Simulation summary

With r2SCAN+SOC, we obtain for C1 Ge4 in R3m a V/N of 18.4 Å^3/atom.

Calculations on glaserite-type K3NaMo2O8 in P-3m1 with WC (remark: doubtful: it includes the strain energy of another functional's geometry) yield an E_f of -2.12 eV atom⁻¹.

Calculations on Cs2 Pb2 Se4 Sr1 in C2/m (-0.5% biaxial strain in the (001) plane) with r2SCAN+rVV10 yield a calculated lowest direct bandgap of 1.412 eV.

With HSE06+D3(BJ), we obtain for Br1 Cl2 I3 Sc2 in P1 a V/N of 32.3 Å^3/atom.

With DFT-PBEsol, we obtain for wurtzite SiC (+1.6% biaxial strain in the (11-20) plane) a total energy per atom referenced to zero strain of 8.950 meV per atom and an average in-plane stress (tensile positive) of 8.476 GPa.

With PET-OMAD-S (machine-learned potential), we obtain for Cd1 Mg1 Se2 Te1 Zn1 in Cm an E_f of -0.66 eV atom⁻¹.

With DFT-PBEsol, we obtain for Au2 C1 Ti2 in R-3m a bulk resistivity at room temperature of 36.9 μΩ·cm.

With DFT (LDA), we obtain for Ge1 Sc4 Se2 Te1 in P2/m an E_f of -1.46 eV atom⁻¹.

With hybrid DFT (HSE06), we obtain for Ag1 Al1 Ni2 O4 in I-42m (-1.2% biaxial strain in the (110) plane) a calculated energy band gap of 2.12 eV.

Calculations on As1 Ca2 P1 S6 in R3 (+1% biaxial strain in the (0001) plane) with vdW-DF3-opt2 yield a V/N of 24.3 Å^3/atom.

Calculations on Al1 Ca1 Pt2 Zr1 in I-4m2 with DFT-PBEsol yield a bulk resistivity at room temperature of 56.6 μΩ·cm.

Calculations on Au1 La2 Li1 O2 Te2 in P-4m2 with DFT-PBEsol yield a lowest optical-branch frequency at the BZ center (negative for an imaginary mode) of 39.54 cm^-1.

Measurements on ScAlO3 (perovskite, Pnma) find a shear modulus of 140 GPa (isotropic aggregate). Calculations on ScAlO3 in R3c with PET-OMAD-S (machine-learned potential) yield a Voigt–Reuss–Hill shear modulus of 99.55 GPa, a Hill-averaged Young's modulus of 253.2 GPa, an elastic stiffness c11 of 371.5 GPa, an elastic stiffness c12 of 173.4 GPa, an elastic stiffness c13 of 100.5 GPa and an elastic stiffness c33 of 240.1 GPa.

With HSEsol, we obtain for Cu2ZnSnS4 in I-4 a calculated energy band gap of 1.23 eV.

With DFT-PBEsol, we obtain for Cu6 Ir1 Sc1 in Fm-3m an E_f of -0.02 eV atom⁻¹.

With DFT (r2SCAN), we obtain for Ba3 Ca2 F6 Sr1 in C2/m an E_f of -3.11 eV atom⁻¹.

With hybrid DFT (HSE06), we obtain for Al1 Ga2 In1 S4 Se2 in P1 (+0.8% uniaxial strain along [010]) a calculated energy band gap of 1.66 eV.

Experiment gives SrO (Fm-3m) a band gap of 5.7 eV. Calculations on rock-salt SrO with DFT (LDA) yield a calculated energy band gap of 3.07 eV.

Experimentally, Cr1 Ga1 (R-3m) has a volume of 13.78 Å³/atom (diffraction). With DFT-PBEsol, we obtain for Cr1 Ga1 in Cmcm a V/N of 12.8 Å^3/atom.

With hybrid DFT (HSE06), we obtain for Fe1 Ga1 Rh1 Zr1 in F-43m (at 12 GPa) a V/N of 13.7 Å^3/atom.

With DFT (r2SCAN), we obtain for Ge1 Li2 Pb1 S4 in I-42m (+1.2% uniaxial strain along [001]) a total energy per atom referenced to zero strain of 0.269 meV per atom and a uniaxial stress (tension positive) of 0.338 GPa.

With hybrid DFT (HSE06), we obtain for Ag6 In3 Nb2 Ta1 in Cmmm an E_f of 0.19 eV atom⁻¹.

Calculations on C2 Nb1 Sc1 in R-3m (on the lattice of TiNbC2) with r2SCAN-L yield a near-Fermi-level density of states (DOS, window half-width ≈ 0.2 eV) of 0.142 states/eV per atom.

With MACE-MPA-0+D3(BJ) (machine-learned potential), we obtain for Al1 Hf1 O6 Ta1 in P4_2nm an E_f of -3.32 eV atom⁻¹.